DFT results

We ran PBE on YZrTe2 (yttrium zirconium telluride) (No. 166) (external pressure of 6 GPa) and found that its a-axis lattice constant is 4.195 Å, its c lattice constant is 19.99 Å, its crystallographic density Dx is 7.119 g/cc, its average nearest-neighbor distance is 2.919 Å and its average of the 6 shortest interatomic distances from the Te site is 2.940 Å.
When ScZnTlC2 (scandium zinc thallium carbide) (No. 115) (fixed ScZnInC2 cell) is calculated with PBE (remark: doubtful), the average DOS within approximately ±0.2 eV of the Fermi level is 0.146 states/eV per atom.
When ordered Na0.75Li0.25FeS2 (No. 1) is calculated with PBEsol, the magnetization M is 0.0 μ_B/atom.
We ran PBE on Co2Pt2PdNi (C2/m) and found that its volume is 13 Å³ per atom.
We ran PBEsol+D3 on a freestanding sheet of InS (indium sulfide) (biaxial strain ε∥ = +3%) and found that its valence band maximum below the vacuum level is 6.3 eV.
When La2Se2HI (Pmm2) is calculated with PBE+D3(BJ), the enthalpy of formation is -1.7 eV atom⁻¹.
When ordered Cd0.25Zn0.75S0.5Te0.5 (No. 35) (+2% biaxial strain in (010), no Poisson relaxation) is calculated with PET-MAD-S 1.6 (machine-learned potential), the strain energy per atom is 7.710 meV per atom and the average in-plane normal stress (+ tensile, − compressive) is 2.329 GPa.
When Ga4Al2PAs5 (No. 8) (+1.5% (100) biaxial strain) is calculated with GFN1-xTB (tight binding), the strain energy per atom is 3.752 meV per atom and the average in-plane normal stress (+ tensile, − compressive) is 1.737 GPa.
When TiYAl2O6 (titanium yttrium aluminum oxide) (No. 164) is calculated with SevenNet-0 (machine-learned potential), the volume is 11 Å³ per atom.
When Y2CdZrO6 (P21/c) (+1.5% uniaxial strain along [100]) is calculated with PBE, the a-axis lattice constant is 9.272 Å, the b-axis lattice constant is 5.353 Å, the c lattice constant is 5.744 Å, the crystallographic density Dx is 5.564 g/cc, the average nearest-neighbor distance is 2.162 Å and the min. Cd–1NN distance is 2.218 Å.
We ran HSE06@PBE on Li8HfO6 (R-3) (+1.6% biaxial strain in the (0001) plane) and found that its theoretical band-gap energy is 7.2 eV.
We ran r2SCAN on intermetallic NbAg (No. 51) and found that its average DOS within approximately ±0.2 eV of the Fermi level is 0.599 states/eV per atom and its mean carrier speed at the Fermi energy is 5.082 10⁵ m/s.
We ran r2SCAN on Ga3PAs2 (I-4m2) and found that its volume is 22 Å³ per atom.
When SrCd4S5 (strontium cadmium sulfide) (No. 166) (external pressure of 6 GPa) is calculated with PBEsol (remark: doubtful), the hole effective mass (harmonic mean over directions) is 0.464 mₑ.
When Ca3PSb (No. 25) is calculated with PET-MAD-S 1.6 (machine-learned potential), the lowest optical phonon frequency at Γ (imaginary shown as negative) is 62.85 1/cm.
When Pb5C3Ge2 (No. 156) is calculated with WC, the average DOS within approximately ±0.2 eV of the Fermi level is 0.293 states/eV per atom.
We ran PBEsol on intermetallic TaW4 (No. 12) (-2.4% (001) biaxial strain) and found that its theoretical band-gap energy is 0.0 eV.
We ran BLYP on intermetallic LiCo2Sn (No. 225) and found that its mean carrier speed at the Fermi energy is 3.293 10⁵ m/s, its Voigt–Reuss–Hill shear modulus is 56.47 GPa, its polycrystalline Young's modulus (Hill) is 144.7 GPa, its second-order elastic constant C11 is 160.9 GPa, its second-order elastic constant C12 is 84.54 GPa and its second-order elastic constant C44 is 73.44 GPa.
We ran PBE on TaVN2 (tantalum vanadium nitride) (No. 25) (under uniaxial strain of -2% in the [100] direction) (remark: without LO-TO splitting) and found that its maximum zone-center phonon frequency (no LO-TO splitting) is 631 1/cm.
When VCoSi (vanadium cobalt silicide) (No. 216) is calculated with PBEsol, the hole effective mass (harmonic mean over directions) is 0.670 mₑ, the Voigt–Reuss–Hill shear modulus is 112.4 GPa, the polycrystalline Young's modulus (Hill) is 286.0 GPa, the second-order elastic constant C11 is 348.6 GPa and the second-order elastic constant C12 is 140.2 GPa.
When TaWMo2C4 (tantalum tungsten molybdenum carbide) (No. 187) is calculated with SevenNet-l3i5 (machine-learned potential), the volume is 12 Å³ per atom.
When ordered YSc0.5In0.5N2 (No. 139) is calculated with PBE, the volume is 14 Å³ per atom.
When ordered Hf0.5Ti0.5Si (No. 11) (+3% (100) biaxial strain) is calculated with MACE-MPA-0 (machine-learned potential), the volume is 17 Å³ per atom.
When Ga3P2As (No. 164) is calculated with r2SCAN, the volume is 17 Å³ per atom.
We ran LDA on Nb5CN4 (No. 166) (external pressure of 9 GPa) and found that its average DOS within approximately ±0.2 eV of the Fermi level is 0.416 states/eV per atom.
When Sc2CuZnSi4 (P-4m2) is calculated with PET-OMAD-S (machine-learned potential), the enthalpy of formation is -0.5 eV atom⁻¹.
When a freestanding sheet of GaS (gallium sulfide) is calculated with WC (remark: without LO-TO splitting), the maximum zone-center phonon frequency (no LO-TO splitting) is 365 1/cm.
We ran PET-OMat-S (machine-learned potential) on Sn3Si7 (R3m) and found that its volume is 25 Å³ per atom.
When μ-Nb7Co6 is calculated with PBEsol, the volume is 14 Å³ per atom.
We ran LDA on TaNbSe5 (tantalum niobium selenide) (No. 38) and found that its average DOS within approximately ±0.2 eV of the Fermi level is 0.618 states/eV per atom.
When α-SnS (No. 62) is calculated with HSE06@PBE (remark: doubtful), the theoretical band-gap energy is 1.2 eV. When it is measured, the band gap is 1.15 eV (orthorhombic layered, 80 K, optical absorption).
We ran PBE on ordered Rb0.6Na0.4Br (No. 139) (external pressure of 6 GPa) and found that its volume is 29 Å³ per atom.